Simulation summary

We ran PBE on K4ZnPAs [R3m] and found that its single-crystal elastic constant C33 is 39.84 GPa and its single-crystal elastic constant C44 is 4.60 GPa.
When hexagonal WMoS4 [P-6m2, no. 187] (under uniaxial strain of +1% in the [11-20] direction) is calculated with PBE+D3(BJ), the harmonic mean of the directional hole effective masses is 0.656 m₀, the elastic strain energy is 1.128 meV per atom and the uniaxial stress (tension positive) is 2.204 GPa.
When tetragonal Ba2CoNiSe4 [P4mm, no. 99] (constrained to the Ba2CoNiS4 lattice) is calculated with PBE, the average nearest-neighbor distance is 2.528 angstrom and the average Se-site bond length (first coordination sphere) is 2.360 angstrom.
We ran PET-OMat-S (machine-learned potential) on tetragonal Ba2MnFeO6 [P4/mmm, no. 123] ((001) in-plane biaxial strain of +3%, no out-of-plane cell relaxation) and found that its elastic strain energy is 16.88 meV per atom and its average in-plane normal stress (+ tensile, − compressive) is 6.389 GPa.
We ran r2SCAN0 on orthorhombic LiScSTe [Pmm2, no. 25] (ε_biax = -2% in the (001) plane) (remark: doubtful: the step to a band edge, which was taken from another method's bands, may not hold here) and found that its calculated bandgap energy is 1.5 eV.
We ran AM05 on InAlPSb [R3m] and found that its mean density of states in a window of roughly ±0.2 eV centred on EF is 0.059 states/eV per atom.
We ran PBE on RhCuAl4 [I422] (+2% uniaxial strain along [110]) and found that its V/N is 15 Å^3/atom.
When trigonal Cu2AlGaO4 [P-3m1, no. 164] is calculated with SevenNet-l3i5 (machine-learned potential) (remark: without LO-TO splitting), the highest phonon wavenumber at q = 0 (without LO–TO splitting) is 760 1/cm.
We ran PET-MAD-S 1.6 (machine-learned potential) on orthorhombic Sn3SSe2 [Immm, no. 71] (remark: without LO-TO splitting) and found that its highest phonon wavenumber at q = 0 (without LO–TO splitting) is 162 1/cm.
When cubic Hf5SiN8 [F-43m, no. 216] is calculated with LDA, the V/N is 12 Å^3/atom.
When half-Heusler TiNiSi is calculated with PBE, the unit cell dimension a is 5.575 angstrom, the calculated density is 5.162 g/cm3, the average nearest-neighbor distance is 2.414 angstrom, the distance from silicon to the closest atom in its first coordination shell is 2.414 angstrom and the maximum first-shell Si–neighbour separation r_max is 2.414 angstrom.
We ran PBE on monoclinic silica [C2/c, no. 15] (ε_biax = -0.8% in the (010) plane) and found that its V/N is 15 Å^3/atom. Experiment gives unstrained SiO2 (C2/c) a volume of 17.22 Å³/atom (diffraction).
We ran r²SCAN on trigonal Zn2STe [P3m1, no. 156] (ε_biax = -2.25% in the (11-20) plane) and found that its elastic strain energy is 9.466 meV per atom and its average in-plane normal stress (+ tensile, − compressive) is -2.609 GPa.
When HfSSe [P3m1] is calculated with PBE+D3(BJ), the V/N is 23 Å^3/atom.
When hexagonal SnGe [P6_3mc, no. 186] (under uniaxial strain of +0.8% in the [11-20] direction) is calculated with PET-OMat-S (machine-learned potential) (remark: without LO-TO splitting), the highest phonon wavenumber at q = 0 (without LO–TO splitting) is 220 1/cm.
When h-boron nitride (under an applied pressure of 3 GPa) is calculated with r²SCAN, the calculated Eg (direct) is 3.840 eV. When BN (hexagonal (layered), P63/mmc) is measured, the smallest direct gap is 6.42 eV (film, 300 K, photocurrent excitation spectroscopy).